| compound | space group | case | lab value | method | remark | result |
|---|---|---|---|---|---|---|
| RbSrRhF₆ | No. 149 | - | - | HISS | - | minimum optical phonon frequency ω_min at the Γ point (imaginary modes negative) -53.81 1/cm |
| chalcopyrite zinc tin diarsenide | No. 122 | (001) biaxial strain, ε = -1% | unstrained ZnSnAs2 (I-42d): band gap 0.7 eV | optPBE-vdW | - | theoretical band gap 0.0 eV |
| CuGaO₂ (copper(I) gallium oxide) | No. 122 | - | - | r²SCAN | - | average DOS within approximately ±0.2 eV of the Fermi level 0.516 states/eV per atom; relative total energy (P63/mmc phase taken as zero) 176.5 meV atom⁻¹ |
| HgCd5S4Te2 | R3 | - | - | GGA-PBEsol | without LO-TO splitting | ω_max(Γ) 275 1/cm |
| Rb₄SeTe | No. 166 | (112̄0) biaxial strain, ε = -3.6% | - | evGW0@r²SCAN | - | theoretical band gap 3.7 eV |
| NaIrSe₂ | No. 166 | - | - | GGA-PBEsol | - | c13 36.57 GPa; c33 58.17 GPa; c44 21.08 GPa; νH 0.287; longitudinal wave velocity of the polycrystalline aggregate 3.613 km s⁻¹; vt (polycrystal) 1.974 km s⁻¹ |
| Nb₂MoRu₄Cu | No. 123 | - | - | HSE | - | average DOS within approximately ±0.2 eV of the Fermi level 0.370 states/eV per atom |
| CSi₄ | No. 44 | - | - | PET-OMat-S (machine-learned potential) | - | volume 16 Å3/atom |
| RbLuS₂ | No. 194 | - | - | r²SCAN | - | static relative permittivity 11 |
| CrAlS3 | Cmc21 | - | - | optPBE-vdW | - | volume 20 Å3/atom |
| TaInO₂ | No. 166 | - | - | HSE | - | theoretical band gap 0.0 eV |
| Sr2Sn4Te5S | C2/m | - | - | SOGGA | doubtful: it includes the strain energy of another functional's geometry | E_form -0.7 eV/atom |
| AgBSe₂ | No. 12 | - | - | TM | - | theoretical band gap 0.0 eV |
| wurtzite SiGe | - | at a pressure of 1 GPa | - | WC | - | minimum optical phonon frequency ω_min at the Γ point (imaginary modes negative) 63.49 1/cm |
| GaSb (gallium(III) antimonide) | No. 166 | - | GaSb (F-43m): formation enthalpy -41.9 kJ/mol | PET-OMat-S (machine-learned potential) | - | E_form -0.1 eV/atom |
| InAl2GaTeSe3 | Cm | - | - | r²SCAN+D3(BJ) | - | density 4.521 g/cm^3; mean nearest-neighbour (NN) spacing 2.492 Å; unit-cell edge length a 17.16 Å; cell length b 3.877 Å; c 6.721 Å; conventional-cell β 97.92 deg |
| Ru₅Pt | No. 187 | - | - | r²SCAN | - | average DOS within approximately ±0.2 eV of the Fermi level 0.891 states/eV per atom; direction-averaged Drude plasma frequency 7.286 eV; in-plane Drude plasma frequency 7.896 eV; intraband plasma frequency ωp (E ∥ c) 5.880 eV; directionally averaged resistivity–mean free path product 5.564 10⁻¹⁶ Ω m²; ρ0λ within the basal plane 4.812 10⁻¹⁶ Ω m² |
| LaAgMo₂O₈ (silver lanthanum double molybdate) | No. 82 | - | - | optB88-vdW | - | theoretical band gap 2.7 eV |
| TiNb₅ | No. 187 | - | - | GGA-PBEsol | - | average DOS within approximately ±0.4 eV of the Fermi level 1.146 states/eV per atom; frequency of the highest optical mode at Γ in the computed cell 267.5 1/cm |
| SrYNO | No. 123 | - | - | DFT-LDA | - | theoretical Eg^dir 0.367 eV |
| hcp Co | P63/mmc | - | - | DFT-LDA | without LO-TO splitting | ω_max(Γ) 277 1/cm |
| KPdO₆Br | No. 149 | - | - | r²SCAN | - | density 4.095 g/cm^3; mean nearest-neighbour (NN) spacing 1.925 Å; unit-cell edge length a 4.996 Å; c 6.030 Å; mean distance d_avg of the 6 nearest atoms from the K site 2.705 Å |
| Ti₄AsSbBi₂ | No. 10 | - | - | r²SCAN+SOC | - | average DOS within approximately ±0.2 eV of the Fermi level 0.679 states/eV per atom |
| RbMgSbI₆ | No. 149 | at a pressure of 4 GPa | - | HSE | - | theoretical Eg^dir 2.844 eV |
| K₅AuO₂Te | No. 123 | - | - | MVS | doubtful | directional harmonic mean hole mass ⟨1/mh*⟩⁻¹ 2.341 m₀ |
| RbMgZnBO3Br2 | R3 | - | - | PBE0 | - | minimum optical phonon frequency ω_min at the Γ point (imaginary modes negative) 35.23 1/cm |
| Al7As5Sb2 | R3m | at 1.5 GPa | - | HSE | - | minimum optical phonon frequency ω_min at the Γ point (imaginary modes negative) 37.10 1/cm |
| CaMg₂Sb₂ | No. 164 | at a pressure of 8 GPa | - | DFT-LDA | - | minimum optical phonon frequency ω_min at the Γ point (imaginary modes negative) 94.35 1/cm |
| Au₂SiSe₃ | No. 36 | - | - | r²SCAN | - | minimum optical phonon frequency ω_min at the Γ point (imaginary modes negative) 31.64 1/cm |
| GeS | P21/m | - | GeS (amorphous): density 3.31 g/cm³ (red-brown form, specific gravity) | rVV10 | - | density 3.508 g/cm^3; mean nearest-neighbour (NN) spacing 2.285 Å; mean Ge–neighbor distance (4 nearest neighbors) 2.421 Å |
| W₂Cr₃Si | No. 38 | - | - | MACE-MPA-0 (machine-learned potential) | - | modulus of rigidity (Hill average) 63.19 GPa; Hill Young's modulus EH 173.6 GPa; νH 0.374; longitudinal wave velocity of the polycrystalline aggregate 5.195 km s⁻¹; vt (polycrystal) 2.333 km s⁻¹; Debye temperature ΘD from the average sound velocity 331.9 K |
| Ta₃Mn₃Ir₃Al₂Tl | No. 44 | - | - | r²SCAN+rVV10 | doubtful | electron band mass 0.34 m₀ |